| Crystal | Symmetry | System | Theory | Remark | Result | measured |
|---|---|---|---|---|---|---|
| AcNa2Se4Y | #10 | neutral actinium-site vacancy (V_Ac), 32-atom cell | TPSS | - | calculated widest gap near the Fermi level 1.942 eV; calculated gap between filled and empty levels 0.000 eV | - |
| Sn3O4 | P21/c | Ta substituting for Sn (3-fold site), 1 in 12 | HSE06 | doubtful | calculated widest gap near the Fermi level 1.272 eV | Sn3O4 (P21/c): band gap = 2.61 eV (nanostructure, diffuse reflectance) |
| L12 NbRu3 | - | - | MVS | - | density of states within about 0.4 eV of the Fermi level 1.079 states/eV per atom | - |
| GeN2Sr(001) surface | #14 | 5.2 Å film | LDA | - | calculated band gap 1.35 eV | - |
| BiLaRb2Se4 | #10 | neutral rubidium antisite on the lanthanum site (Rb_La), 32-atom cell, from the pure elements | LDA | doubtful: it includes the strain energy of another functional's geometry | defect formation energy 5.38 eV | - |
| N8Si3Sn3 | #5 | gallium dopant on a silicon site (Ga_Si) (site 2 of 2), 1 in 6 | r2SCAN | - | substitution energy 2.24 eV | - |
| Ag8P | #139 | - | PBEsol | - | elastic constant C33 139.2 GPa; elastic constant C44 45.71 GPa; Poisson's ratio (Hill average) 0.390; longitudinal speed of sound in a polycrystal 3.958 km/s; transverse speed of sound in a polycrystal 1.683 km/s; elastic Debye temperature 222.7 K | - |
| Sc4IrCu2Al | R-3m | (10-10) surface, 4.0 Å film | PBEsol | - | calculated band gap 0.00 eV | - |
| BaP2Sb | #12 | - | vdW-DF3-opt2 | - | density of states within about 0.4 eV of the Fermi level 0.145 states/eV per atom | - |
| Pt3S2SeTe3 | - | atomically thin sheet | AM05 | doubtful: it includes the strain energy of another functional's geometry | energy of formation -0.23 eV per atom | - |
| H8CdCuO4Cl4 | P-1 | neutral O vacancy (3-fold site), 36-atom cell, from the pure elements | PBEsol | - | defect formation energy 3.92 eV | - |
| Li2CrO4 | R-3 | N substituting for O (site 3 of 4), 1 in 24 | PBEsol+SOC | - | net spin moment of the cell 1.002 μB; largest spin moment on one atom 0.489 μB; largest orbital moment on one atom, in size 0.004 μB | - |
| Sb2SeTeTi2 | #44 | - | r2SCAN | - | density 6.762 g/cm³; mean distance to the nearest neighbour 2.736 Å; mean distance from Te to its 4 nearest neighbours 2.876 Å; mean distance from Se to its 4 nearest neighbours 2.844 Å | - |
| KRhTe2(11-20) surface | #160 | 8.2 Å film | PBEsol | - | electron affinity 3.44 eV | - |
| CuNi2(010) surface | #15 | 8.6 Å film | PBEsol | - | work function 5.10 eV | - |
| AuZr8(100) surface | #139 | 14.3 Å film | r²SCAN+SOC | - | density of states within about 0.2 eV of the Fermi level 1.182 states/eV per atom | - |